With DFT (r2SCAN), we obtain for Ir2 Si1 Y2 [C2/c] a ΔE$_f$ of -1.0 eV per atom. Calculations on In1 Pd1 Ti6 [Pm$\bar{3}$] with DFT (r2SCAN) yield a ΔE$_f$ of -0.2 eV per atom. With DFT (r2SCAN), we obtain for Na1 O7 V3 [C2] a ΔE$_f$ of -2.6 eV per atom. With DFT (r2SCAN), we obtain for Be3 Fe1 [Pm$\bar{3}$m] a ΔE$_f$ of -0.2 eV per atom. Calculations on Cs1 Li1 Mg1 S2 [I$\bar{4}$m2] with DFT (r2SCAN) yield a ΔE$_f$ of -1.6 eV per atom. With r2SCAN+U+rVV10, we obtain for wurtzite CoO a ΔE$_f$ of -1.2 eV per atom. Measurements on CoO (Fm-3m) find a formation enthalpy of -237.9 kJ/mol, or -1.233 eV/atom. Calculations on Mo1 O3 Y1 [Pnma] with r2SCANh yield a ΔE$_f$ of -2.9 eV per atom. With r2SCAN+rVV10, we obtain for 1T-ZrSe$_2$ [P$\bar{3}$m1] a ΔE$_f$ of -1.6 eV per atom. With DFT (r2SCAN), we obtain for Fe1 Nd1 Ru1 [Imma] a ΔE$_f$ of -0.1 eV per atom. With hybrid DFT (HSE06), we obtain for Ag1 Pt2 Se3 [P$\bar{3}$m1] a ΔE$_f$ of -0.4 eV per atom. With DFT (r2SCAN), we obtain for Ti3SiC [Cmcm] a ΔE$_f$ of -0.9 eV per atom. With r2SCANh, we obtain for Bi2SnSe4 [R-3m] a ΔE$_f$ of -0.4 eV per atom. Calculations on G-phase Hf$_6$Co$_7$Al$_{16}$ with DFT (r2SCAN) yield a ΔE$_f$ of -0.5 eV per atom. Calculations on Al8 Cr4 Er1 [I4/mmm] with DFT (r2SCAN) yield a ΔE$_f$ of -0.3 eV per atom. Calculations on Ag1 S1 Sb1 [Pnma] with r2SCAN+rVV10 yield a ΔE$_f$ of -0.1 eV per atom. Calculations on La1 Si3 Th1 [Cmcm] with DFT (r2SCAN) yield a ΔE$_f$ of -0.7 eV per atom. Calculations on TiGeSi [Cmcm] with DFT (r2SCAN) yield a ΔE$_f$ of -0.5 eV per atom. With r2SCAN+rVV10, we obtain for Hg1 Sn1 Sr1 [P6$_3$mc] a ΔE$_f$ of -0.7 eV per atom. With hybrid DFT (HSE06), we obtain for Al1 Li1 Ni3 O5 [C2/m] a ΔE$_f$ of -2.0 eV per atom. With r2SCAN+U, we obtain for Ba2CoReO6 [Fm-3m] a ΔE$_f$ of -2.4 eV per atom. With DFT (r2SCAN), we obtain for Ba1 Co1 Si2 [Cmcm] a ΔE$_f$ of -0.2 eV per atom. Calculations on K2 Mg2 O7 Si2 [P$\bar{3}$1m] with DFT (r2SCAN) yield a ΔE$_f$ of -2.8 eV per atom. Calculations on Mn7 Nd1 O12 [Im$\bar{3}$] with DFT (r2SCAN) yield a ΔE$_f$ of -2.3 eV per atom. With r2SCAN+U+rVV10, we obtain for K$_6$Na$_2$MnW$_6$O$_{24}$·12H$_2$O [R$\bar{3}$m] a ΔE$_f$ of -1.7 eV per atom. Calculations on NaSi2O4(OH) [C2/m] with DFT (r2SCAN) yield a ΔE$_f$ of -2.5 eV per atom. Calculations on La4AsTe7 [P-4m2] with r2SCAN+rVV10 yield a ΔE$_f$ of -1.6 eV per atom. Calculations on Cu3 Mo1 Se4 [P$\bar{4}$3m] with r2SCAN+rVV10 yield a ΔE$_f$ of -0.3 eV per atom. Calculations on Fe6 Ge4 Sc1 [R$\bar{3}$m] with DFT (r2SCAN) yield a ΔE$_f$ of -0.2 eV per atom. Calculations on Cd2 Hg1 S2 Se1 [Cmc2$_1$] with r2SCAN+rVV10 yield a ΔE$_f$ of -0.6 eV per atom. Calculations on Ge2 Ru1 Y2 [C2/m] with DFT (r2SCAN) yield a ΔE$_f$ of -0.9 eV per atom. Calculations on K1 S2 Sb1 [C2/c] with DFT (r2SCAN) yield a ΔE$_f$ of -0.9 eV per atom. Calculations on Co1 Ga3 Ge1 Y1 [I4mm] with DFT (r2SCAN) yield a ΔE$_f$ of -0.5 eV per atom.